Benchmark for C2H6Ag2N12 (C2/c)

### Volume
| source | value | notes |
|---|---|---|
| r2SCAN+rVV10 | 10.08 Å³/atom | calculated |
| lab | 10.99 Å³/atom | 233 K, diffraction |